DFT results

| formula | space group | case | method | result | experiment |
|---|---|---|---|---|---|
| CH$_{5}$NO$_{2}$ | #7 | at 2 GPa | r2SCAN+D4 | theoretical smallest direct gap 4.809 eV | - |
| NiAs-type BaO | - | - | DFT-r2SCAN | theoretical smallest direct gap 2.922 eV | BaO (NaCl type, Fm-3m): smallest direct gap 3.98 eV (single crystal, 2 K, direct gap at X point) |
| SnH4 | C2/c | - | DD-r2SCANH | theoretical smallest direct gap 8.023 eV | - |
| SnS$_{2}$ | #166 | at 4 GPa | HSE06+D3(BJ) | theoretical smallest direct gap 2.438 eV | SnS2 (CdI2 type, P-3m1) at ambient pressure: smallest direct gap 2.88 eV (single crystal, forbidden direct transitions, optical absorption) |
| Ga$_{2}$IBr | #12 | -2.4% biaxial strain in the (001) plane | HSE06+D3 | theoretical smallest direct gap 1.577 eV; energy relative to the unstrained cell 7.553 meV/atom; mean in-plane stress, positive in tension -1.407 GPa | - |
| C14H8O2 | P21/c | - | GW (G0W0 from PBEsol) | theoretical smallest direct gap 4.731 eV | - |
| Na$_{2}$GeSSe$_{2}$ | #36 | on the lattice of Ag2GeSSe2 | vdW-DF | theoretical smallest direct gap 2.056 eV | - |
| ZnSeO4 | I41/a | - | HSE06+D3(BJ) | theoretical smallest direct gap 4.401 eV; median energy of the optical transitions 11.39 eV | - |
| MgCd$_{3}$S$_{2}$Te$_{2}$ | #25 | - | DFT-HSE06 | theoretical smallest direct gap 1.772 eV | - |
| TiSnS2Se2 | P-3m1 | - | HSE06+D3(BJ) | theoretical smallest direct gap 0.986 eV | - |
| TaLaMg$_{2}$O$_{6}$ | #148 | at 7.5 GPa | DD-RSH-CAM | theoretical smallest direct gap 7.187 eV; median energy of the optical transitions 11.98 eV | - |
| Mg$_{3}$LiKO$_{4}$ | #8 | - | evGW@r2SCAN | theoretical smallest direct gap 6.777 eV | - |
| BiInSb$_{2}$O$_{8}$ | #82 | - | GAM | theoretical smallest direct gap 2.409 eV | - |
| GaLiTl$_{2}$F$_{6}$ | #225 | - | DD-r2SCANH | theoretical smallest direct gap 6.799 eV | - |
| HgN$_{6}$ | #14 | - | rev-vdW-DF2 | theoretical smallest direct gap 2.283 eV | - |
| Ti$_{2}$ZrHfO$_{8}$ | #8 | - | DFT (LDA) | theoretical smallest direct gap 2.911 eV | - |
| chalcopyrite CuBS$_{2}$ | - | +1.12% shear strain between [110] and [001] | DFT-HSE06 | theoretical smallest direct gap 2.766 eV; energy relative to the unstrained cell 0.460 meV/atom; shear stress 0.932 GPa | unstrained CuBS2 (I-42d): band gap 3.61 eV (powder, UV-Vis diffuse reflectance) |
| LaBaNO | #160 | -2.4% biaxial strain in the (0001) plane | DFT-HSE06 | theoretical smallest direct gap 1.759 eV; hole mass (harmonic mean over directions) 0.977 m_e | - |
| TiLa$_{2}$N$_{2}$Se$_{2}$ | #139 | - | DFT-HSE06 | theoretical smallest direct gap 1.010 eV | - |
| Bi$_{2}$Si$_{3}$O$_{9}$ | #176 | - | DFT-PBEsol | theoretical smallest direct gap 3.463 eV | - |
| CrVO4-type GaPO$_{4}$ | #63 | on the lattice of AlPO4 | DD-RSH-CAM | theoretical smallest direct gap 8.270 eV | unstrained GaPO4 (P3121): band gap 7.1 eV |
| orpiment (As$_{2}$S$_{3}$) | - | -3.6% uniaxial strain along [001], other dimensions held | r2SCAN+D3(BJ) | theoretical smallest direct gap 2.297 eV | unstrained As2S3 (phase not stated): smallest direct gap 2.9 eV (single crystal, 10 K, strong direct-transition edge, optical absorption) |
| BiYRb$_{2}$S$_{4}$ | #10 | - | PBE0 | theoretical smallest direct gap 3.651 eV | - |
| MgHg$_{3}$CdS$_{5}$ | #160 | at 1.5 GPa | DFT-HSE06 | theoretical smallest direct gap 1.058 eV | - |
| α-NbO$_{2}$ | #88 | at 1.5 GPa | DFT-HSE06 | theoretical smallest direct gap 1.609 eV | - |
| Ca$_{2}$SO | #51 | - | DFT-HSE06 | theoretical smallest direct gap 2.047 eV | - |
| C$_{10}$H$_{8}$As$_{3}$O$_{6}$Nb | #5 | - | HSE12 | theoretical smallest direct gap 2.816 eV | - |
| α-Al$_{4}$SiC$_{4}$ | - | at 3 GPa | PBEsol+D3(BJ) | theoretical smallest direct gap 1.723 eV | Al4SiC4 (hexagonal wurtzite-type Al4SiC4, P63mc) at ambient pressure: smallest direct gap 3.2 eV (phase modulated spectroscopic ellipsometry) |
| Mg2HgZnS4 | P3m1 | - | DD-r2SCANH | theoretical smallest direct gap 2.605 eV | - |
| FrLiHgS2 | I-4m2 | - | DFT-HSE06 | theoretical smallest direct gap 2.077 eV; median energy of the optical transitions 6.962 eV | - |
| 1T-Lu$_{2}$CCl$_{2}$ | - | - | mBEEF | theoretical smallest direct gap 1.456 eV | - |
| YSeCl | #59 | on the lattice of YSCl | MGGAC | theoretical smallest direct gap 2.939 eV | - |